Calculated properties

| Crystal | Space group | System | Method | Remark | Result | experiment |
|---|---|---|---|---|---|---|
| cubic Ba$_2$BiO$_6$Ta | Fm-3m, #225 | - | DFT-PBEsol | - | theoretical energy gap 2.61 eV | Ba2BiO6Ta (R-3): band gap 3.2 eV (film, 40 nm, optical absorption) |
| ordered PbS$_{0.5}$Se$_{0.5}$ | P4mm, #99 | - | MACE-MPA-0 (machine-learned potential) | doubtful: it includes the strain energy of another functional's geometry | heat of formation -0.55 eV/atom | - |
| Mo4Se3Te5 | Pm | - | HSE06@PBE | - | theoretical energy gap 1.07 eV | - |
| marcasite-type ruthenium diantimonide | - | ε$_{biax}$ = -1.5% in the (100) plane | DFT-PBE | without LO-TO splitting | ω$_{max}$(Γ) 241 1/cm | - |
| Ge2SSe | Pmn21 | -1% biaxial strain in the (010) plane | DFT (LDA) | - | electron band mass 0.28 m0 | - |
| Se$_2$Sn$_3$Te | P-3m1, #164 | - | DFT (r2SCAN) | - | a-axis lattice constant 4.342 Å; unit cell dimension c 10.60 Å; crystal density 6.154 g cm⁻³; mean nearest-neighbour distance 3.045 Å | - |
| L12 Ag$_3$Mg | Pm-3m, #221 | - | PBEsol+SOC | - | DOS within ~0.2 eV of E$_F$ 0.286 states/eV per atom; average v$_F$ 12.51 10⁵ m/s | - |
| Ge$_3$N$_4$O$_2$Si | P1, #1 | - | PBE0@PBE | - | theoretical energy gap 5.32 eV | - |